Simulation summary

Formula	Space group	System	Functional	Volume [Å³/atom]	measured
NbRuN	P4/nmm	-	DFT-r2SCAN	12	-
Hf4Si3GeS4	I-42m	-	DFT (LDA)	16	-
rock-salt TaC	Fm-3m	+1.6% biaxial strain in the (001) plane	PET-OMAD-S (machine-learned potential)	11	unstrained TaC (Fm-3m): volume = 11.04 Å³/atom (diffraction)
C15 CaNi2	Fd-3m	-	PET-OMat-S (machine-learned potential)	15	-
body-centered cubic potassium	-	pressure: 4 GPa	r2SCAN+rVV10	47	K (Im-3m) at ambient pressure: volume = 71.77 Å³/atom (66 K, diffraction)
C15 HfW2	-	-	DFT-PBEsol	18	volume = 18.23 Å³/atom (diffraction)
half-Heusler LuPtSb	F-43m	-	PET-OMAD-S (machine-learned potential)	22	-
delta-titanium hydride	-	pressure: 4.5 GPa	SCAN	7	TiH2 (Fm-3m) at ambient pressure: volume = 7.25 Å³/atom (diffraction)
wurtzite AlN	P63mc	+1.5% biaxial strain in the (0001) plane	PET-OMAD-S (machine-learned potential)	11	unstrained AlN (P63mc): volume = 10.43 Å³/atom (diffraction)
B2AsBi	P-4m2	-	PET-OMat-S (machine-learned potential)	17	-
SrAs2O6	P-31m	-	DFT-PBEsol	13	-
BaGaGeH	P3m1	-	DFT-PBEsol	20	-